Simulation summary

| compound | space group | case | expt. | functional | remark | result |
|---|---|---|---|---|---|---|
| MoIr2Al8 | Immm | neutral Mo vacancy, 44-atom cell | - | HSE06 | - | D(E) averaged from about 0.4 eV below to about 0.4 eV above EF 0.167 states/eV per atom |
| Na3ScF6 | P21/c | (001) surface, 8.1 Å film | - | r²SCAN+D3(BJ) | - | ionization potential 7.99 eV |
| hexagonal Na3Sr3As2Sb | No. 189 | - | - | HSE06 | - | calculated band gap Eg 1.40 eV |
| pyrite-type SnN2 | - | V_N^0, 24-atom cell, Sn-rich | - | PET-OMat-S+D3(BJ) (machine-learned potential) | - | defect formation enthalpy ΔHf 1.32 eV |
| hexagonal strontium ruthenium oxide SrRuO3 | No. 194 | - | SrRuO3 (Pnma): ordered moment = 1.4 μB (for Ru, neutron powder diffraction) | rMS-RPBEl | - | D(E) averaged from about 0.4 eV below to about 0.4 eV above EF 0.365 states/eV per atom; near-EF spin polarization -20.16 %; largest local spin magnetic moment μ_spin 0.695 Bohr magnetons |
| orthorhombic In2SnTeO8 | No. 65 | (010) face, 10.5 Å film | - | HSE06 | - | specific surface energy 0.54 J/m^2 |
| HfTi3P5 | Cm | - | - | PET-MAD-S 1.6 (machine-learned potential) | - | volume 17.3 Å3/atom |
| tetragonal Ti-Rh-Al compound TiRh2Al | No. 139 | (100) face, 6.2 Å film | - | r²SCAN | - | workfunction 4.46 eV |
| hexagonal yttrium germanide Y5Ge3 | No. 193 | As_Ge, 1 in 12 | - | r²SCAN | - | D(E) averaged from about 0.4 eV below to about 0.4 eV above EF 0.548 states/eV per atom |
| rhombohedral titanium vanadium carbide Ti7VC4 | No. 160 | Zr_Ti (site 2 of 3), 7.14% Zr | - | GGA-PBEsol | - | D(E) averaged from about 0.4 eV below to about 0.4 eV above EF 0.624 states/eV per atom |
| tetragonal Ag-Cu compound Ag4Cu3 | No. 139 | (101) face, 8.4 Å film | - | GGA-PBEsol | - | specific surface energy 1.39 J/m^2 |
| Cs2LiDyBr6 | P4/mmm | - | - | HSE06 | doubtful: the run may have ended in a false, metastable or unconverged electronic or spin state | calculated band gap Eg 0.00 eV |
| tetragonal Sr-Ir-In compound SrIr2In2 | No. 129 | V_Ir^0 (4-fold site), 30-atom cell, from the pure elements | - | r²SCAN | - | defect formation enthalpy ΔHf -0.08 eV |
| TiPo | P63/mmc | (10-10) surface, 12.9 Å film | - | N12 | - | workfunction 3.57 eV |
| rhombohedral V-Mo compound V6Mo | No. 148 | (11-20) face, 16.7 Å film | - | r²SCAN | - | D(E) averaged from about 0.2 eV below to about 0.2 eV above EF 1.406 states/eV per atom |
| CaTi2O4 | Cmcm | Na substituting for Ti, 25% Na | - | LDA | - | D(E) averaged from about 0.4 eV below to about 0.4 eV above EF 0.103 states/eV per atom |
| monoclinic Fe-Pt-Ni compound Fe7Pt3Ni2 | No. 10 | O_i^0, 24-atom cell, from the pure elements | - | r²SCAN | - | defect formation enthalpy ΔHf -1.94 eV |
| Zr3NbCu2 | P4/mmm | - | - | optB88-vdW | doubtful: the result may owe much to the strain of another method's geometry | D(E) averaged from about 0.4 eV below to about 0.4 eV above EF 1.178 states/eV per atom |
| tetragonal titanium tungsten chromium nitride TiWCr2N2 | No. 99 | O_N (next to 1 Cr, 1 Ti and 4 W), 1 in 8 | - | r²SCAN+rVV10 | - | D(E) averaged from about 0.4 eV below to about 0.4 eV above EF 0.394 states/eV per atom |
| monoclinic platinum palladium sulfide PtPdS4 | No. 14 | I_S (next to 2 Pd and 1 S), 6.25% I | - | LAK | - | net spin magnetic moment per cell 1 Bohr magnetons; largest local spin magnetic moment μ_spin 0.380 Bohr magnetons |
| tetragonal U2N2Te | No. 139 | C_N, 1 in 10 | - | HSE06 | doubtful: it includes the strain energy of another functional's geometry | substitution energy E_sub 2.81 eV |
| orthorhombic Sr-In compound Sr5In3 | No. 69 | Sn_In (site 1 of 3), 1 in 12 | - | HSE06 | - | substitution energy E_sub -0.79 eV |
| La2PdIn2 | C2/m | (010) surface, 4.0 Å film | - | r²SCAN+SOC | - | D(E) averaged from about 0.2 eV below to about 0.2 eV above EF 0.977 states/eV per atom |
| monoclinic Co-Ni-Cu-Ru compound Co4Ni4CuRu5 | No. 6 | - | - | SevenNet-0 (machine-learned potential) | - | GH 37.75 GPa; Hill-averaged Young's modulus 106.8 GPa; Γ-point frequency of the computational cell's topmost phonon branch 297.6 cm-1; enthalpy of mixing ΔH_mix from the R3m end members Co2Ni2Cu3 and Co2Ni2Ru3 55.01 meV per atom; isotropic Poisson ratio (VRH) 0.415; longitudinal wave speed cL in a polycrystal 5.053 km s⁻¹ |
| tetragonal Fe-Pt-Ni compound Fe3PtNi4 | No. 139 | V_Fe^0 (next to 2 Fe, 8 Ni and 2 Pt), 32-atom cell, from the pure elements | - | r²SCAN+rVV10 | - | defect formation enthalpy ΔHf 1.80 eV |
| monoclinic SnBiSbTe4 | No. 10 | two-dimensional crystal, 1 layer | - | LAK | - | electron affinity χ 4.02 eV |
| Ti6C5 | C2/m | (110) surface, 8.7 Å film | - | GGA-PBEsol | - | specific surface energy 2.98 J/m^2 |
| Ca4Au3Bi | R-3m | - | - | HSE06 | - | E_form -0.78 eV per atom |
| monoclinic cadmium gallium hafnium oxide Cd3Ga2HfO8 | No. 8 | V_O^0 (site 2 of 8), 28-atom cell | - | HSE06 | - | calculated maximum gap around the Fermi energy 1.008 eV; calculated energy separation between the highest filled and lowest empty states 0.994 eV |
| TiV2Co9 | P4/mmm | Nb substituting for V, 1 in 8 | - | PET-OMAD-S (machine-learned potential) | - | substitution energy E_sub 0.24 eV |
| orthorhombic zirconium manganese phosphide ZrMnP | No. 62 | - | - | OFR2 | - | D(E) averaged from about 0.4 eV below to about 0.4 eV above EF 0.421 states/eV per atom; near-EF spin polarization -21.61 %; largest local spin magnetic moment μ_spin 2.085 Bohr magnetons |
| cubic Sc-Cu compound ScCu5 | No. 216 | - | - | r²SCAN | - | E_form -0.17 eV per atom |